Calculated properties

tetragonal MnFe3Pd2Ni2 (space group #99) | PBE | net magnetic moment μ: 1.76 μB per atom
cubic Cu2O (space group #224), -1.2% (001) biaxial strain | LDA | theoretical lowest direct bandgap: 0.660 eV [measured: unstrained Cu2O (cuprite, simple cubic, Pn-3m): band gap = 2.12 eV (300 K, time-resolved two-photon photoemission)]
trigonal ordered Mg0.5Zn0.5O (space group #156), +3.6% uniaxial strain parallel to [0001] | LDA | strain-induced change in total energy: 5.815 meV atom⁻¹ | uniaxial normal stress (compression negative): 4.984 GPa
tetragonal Li5ZrNAs2 (space group #123) | MACE-MPA-0 (machine-learned potential) | Voigt–Reuss–Hill shear modulus: 40.80 GPa | E_VRH: 101.0 GPa | stiffness matrix element C11: 112.0 GPa | stiffness matrix element C12: 29.08 GPa | stiffness matrix element C13: 30.44 GPa | stiffness matrix element C33: 191.2 GPa
hexagonal RhCo (space group #187) | AM05 | theoretical band gap Eg: 0.00 eV
orthorhombic ZrTaGe2 (space group #47) | PET-OMAD-S (machine-learned potential) | lowest zone-centre optic mode frequency (negative when imaginary): -35.93 cm^-1
monoclinic TaNb2VO10 (space group #6), 1.5 GPa | PBE | average volume per atom: 13.4 Å3/atom
tetragonal Fe2PdZn (space group #123) | rVV10 (remark: not the ground state) | net magnetic moment μ: 0.00 μB per atom